Computed values

crystal; theory; ab-plane electron-phonon resistivity at 300 K [uOhm cm]; ρc (phonon-limited, 300 K) [uOhm cm]; electron-phonon coupling parameter; electronic mean free path ℓ at 300 K [nm]; experiment
α-scandium; r²SCAN; 84.45; 35.02; 0.631; 1.877; resistivity = 70.9 μΩ cm (in the basal plane, 295 K, handbook value), resistivity = 26.88 μΩ cm (hcp, α, along c, 300 K)